DFT results

According to DFT-HSE06, LaO(O$_{2}$) [Cmcm] has a theoretical minimum direct band gap of 1.49 eV, a theoretical density of 5.75 g/cm^3 and an energy above the convex hull of competing phases of 148 meV per atom.
At the r²SCAN+rVV10 level, Mg$_{4}$Nb$_{6}$O$_{19}$ [I23] shows a theoretical density of 4.69 g/cm^3, an energy above the convex hull of competing phases of 221 meV per atom and a cohesive energy (E$_{coh}$) of 6.32 eV atom⁻¹.
At the DFT-r2SCAN level, interstitial nitrogen in TaRh$_{4}$Zn$_{3}$ [P4/mmm] shows a binding energy for single-N insertion of -2.03 eV, a volume occupied by a single inserted N atom of 9.5 Å3 and a M$_{tot}$(host cell + one N atom) − M$_{tot}$(host cell) of 0.00 μB.
At the r²SCAN, against HSE06's band edges level, interstitial nitrogen in Zn$_{2}$TaN$_{3}$ [Cmc2$_{1}$] shows a position of the defect's donor level below E$_{CBM}$ of 2.04 eV, an acceptor level position above E$_{v}$ of 2.31 eV and a trap depth of the deepest defect level, relative to the nearest band edge of 1.45 eV.
At the DFT-r2SCAN level, the (1 0 0) face of Ho$_{3}$Pt$_{2}$Ga$_{9}$ [Immm] (slab: large) shows a ΔE_S* (r2SCAN) of -2.505 eV.
At the DFT-HSE06 level, SrBi$_{2}$O$_{4}$ [C2/m] shows a theoretical minimum direct band gap of 3.84 eV and a theoretical band gap including spin-orbit coupling of 3.58 eV.
According to r²SCAN+rVV10, α-SrCN$_{2}$ [Pnma] has a theoretical density of 3.23 g/cm^3, an energy above the convex hull of competing phases of -396 meV per atom and a cohesive energy (E$_{coh}$) of 5.82 eV atom⁻¹.
At the r²SCAN+rVV10 level, double perovskite Sr$_{2}$LaBiO$_{6}$ shows a formation energy per atom of -2.66 eV atom⁻¹.
According to DFT-r2SCAN, NaCl-type WN (non-spin-polarized) has a theoretical density of 16.16 g/cm^3, a cohesive energy (E$_{coh}$) of 6.07 eV atom⁻¹ and a N(E$_{F}$) of 0.646 per eV per atom. Experiment gives WN (hexagonal, P-6m2) a density of 15940 kg/m³.
According to DFT-r2SCAN, GdCoAl$_{5}$ [P4/mmm] has a shear modulus of elasticity of 78 GPa and an E-modulus of 186 GPa.
At the r²SCAN+rVV10 level, SrHf(BO3)2 [R-3] shows an average electron effective mass of 1.48 m_e.
According to DD-RSH-CAM with spin-orbit coupling, Zn$_{8}$In$_{7}$Al$_{8}$SbO$_{32}$ [C2/m] has a theoretical energy gap of 3.14 eV.
At the DFT-r2SCAN level, Tm$_{3}$Pd$_{4}$Ge$_{4}$ [Immm] shows an average volume per atom of 18.1 Å³ per atom. Experimentally, it has a volume of 18.25 Å³/atom (diffraction).
According to DFT-r2SCAN, Ca$_{16}$N$_{8}$BrF$_{7}$ [P$\bar{1}$] has a Debye velocity v$_{D}$ of 4.03 km s⁻¹, a longitudinal sound velocity along the fastest direction of 7.11 km s⁻¹, a lowest elastic wave velocity along any direction of 2.99 km s⁻¹, an acoustic impedance Z (polycrystal) of 19.8 MRayl and a Cahill–Watson–Pohl κ$_{L}$,min at T = 300 K of 1.03 W/mK.
At the the study of a defect in HSE06 (with r²SCAN's lattice and size correction) level, a technetium-for-aluminum substitution in Al$_{2}$WO$_{6}$ [P$\bar{3}$1m] shows a HSE06 donor charge transition level below the conduction band minimum of 0.71 eV, a HSE06 defect acceptor level above the VBM of 3.35 eV and a depth of the deepest CTL from the closest band edge (HSE06 hybrid functional) of 1.21 eV.
According to the study of doping limits (r²SCAN, against HSE06's band edges), Cu$_{2}$Hg$_{3}$S$_{4}$ [C2/c] has an n-type doping limit below the conduction band minimum of 0.13 eV, a p-type Fermi-level pinning energy above the valence-band maximum of 0.06 eV and a minimum of the electron and hole doping limits of 0.06 eV.
According to DFT-r2SCAN, Y$_{2}$Ir$_{2}$Ga [Immm] has a theoretical density of 10.44 g/cm^3, an energy above the convex hull of competing phases of -21 meV per atom, a cohesive energy (E$_{coh}$) of 6.01 eV atom⁻¹ and a N(E$_{F}$) of 0.50 per eV per atom.
According to DFT-r2SCAN, Rh$_{6}$In$_{3}$Sn$_{2}$B$_{2}$ [P$\bar{6}$2m] has an average volume per atom of 16.1 Å³ per atom.
According to DFT-r2SCAN, Sc3InS6 [I41/amd] has an average volume per atom of 23.0 Å³ per atom.
According to DFT-r2SCAN, Ni2TiO4 [Fd-3m] has a formation energy per atom of -2.10 eV atom⁻¹.
At the DFT-r2SCAN level, YFe$_{3}$ [R$\bar{3}$m] shows a maximum on-site magnetic moment of 2.69 μB, a magnetisation μ$_{0M}$ of 1.20 T, an absolute value of the spin polarization at E$_{F}$ of 47 % and an energy change from FM to the most stable non-FM ordering of 92 meV per magnetic atom. As measured, it has an ordered moment of 1.77 μB (polycrystal, for Fe, 2 K, mean over Fe sites) and a net moment of 1.22 μB/atom (at a low temperature).
According to DFT-PBEsol, Ti$_{7}$Te [Fm$\bar{3}$m] has a B$_{0}$ of 121 GPa.
According to DFT-r2SCAN, Sr$_{3}$Pd$_{2}$Au$_{3}$ [Cmcm] has a formation energy per atom of -0.73 eV atom⁻¹.
At the DFT-HSE06 level, Ti2SnO6 [P-31m] shows a theoretical minimum direct band gap of 3.96 eV and a theoretical band gap including spin-orbit coupling of 3.47 eV.
At the DFT-HSE06 level, antiperovskite Ca$_{3}$SnO [Pm$\bar{3}$m] shows a theoretical energy gap of 0.35 eV.
According to r²SCAN+rVV10, La$_{5}$AsS$_{4}$ [I4/mmm] has a formation energy per atom of -2.34 eV atom⁻¹.
At the DFT-HSE06 level, HgCdSbBr [Pmma] shows a theoretical energy gap of 1.51 eV.
According to r²SCAN+rVV10, hexagonal Cs$_{2}$NaGaF$_{6}$ has a B$_{0}$ of 44 GPa.
At the r²SCAN+rVV10 level, MgZn3Te4 [I-42m] shows an average volume per atom of 29.4 Å³ per atom.
According to DFT-r2SCAN, Ba$_{3}$Rh$_{7}$B$_{2}$ [R$\bar{3}$m] has a shear modulus of elasticity of 42 GPa and an E-modulus of 112 GPa.
At the vdW-DF3-opt2 level, Ge$_{3}$As$_{2}$Se$_{6}$ [R$\bar{3}$m] shows a theoretical density of 5.63 g/cm^3 and an energy above the convex hull of competing phases of 8 meV per atom.
At the r²SCAN+rVV10 level, Rh$_{4}$GeSb$_{3}$ [Pm] shows a specific surface energy of the easiest face in its most favourable termination of 1.46 J/m².